C15 Co2Ta, +3.6% uniaxial strain parallel to [001] by CHGNet 0.3.0 (machine-learned potential) → volume 12.8 A^3/atom; vs experiment: unstrained Co2Ta (Fd-3m): volume 12.59 Å³/atom (diffraction)
BaPbHf2O6 (P4/mmm) by PW91 → volume 14.5 A^3/atom
WC-type CrC, under biaxial strain of -3% in the (0001) plane by rSCAN → volume 7.8 A^3/atom
Ba2SnTiO6 (Fm-3m), -2% biaxial strain in the (001) plane by PET-OMAD-S (machine-learned potential) → volume 12.9 A^3/atom
alpha-SnO, under biaxial strain of +0.5% in the (001) plane by PBE+D3(BJ) → volume 17.6 A^3/atom; vs experiment: unstrained SnO (P4/nmm): volume 17.48 Å³/atom (diffraction)
GaInY2O6 (P-6m2), under biaxial strain of +0.5% in the (10-10) plane by SevenNet-0 (machine-learned potential) → volume 13.8 A^3/atom
AlGaLu2O6 (Cm) by DFT-PBE → volume 13.1 A^3/atom
Ga5Al3N8 (Cm), Cm order with 50% unlike pairs by PET-MAD-S 1.6 (machine-learned potential) → volume 11.0 A^3/atom
NiPtFe2 (Pmmm), -1.2% uniaxial strain parallel to [010] by EAM (force field) → volume 11.8 A^3/atom
BiLiTeO6 (Imma) by DFT-r2SCAN → volume 15.4 A^3/atom
WC-type NbN (P-6m2), +2% uniaxial strain along [1-100] by DFT-PBEsol → volume 10.8 A^3/atom; vs experiment: unstrained NbN (P-6m2): volume 10.44 Å³/atom (diffraction)
Ge2SiC (P3m1), under biaxial strain of -1.5% in the (0001) plane by GFN1-xTB (tight binding) → volume 17.8 A^3/atom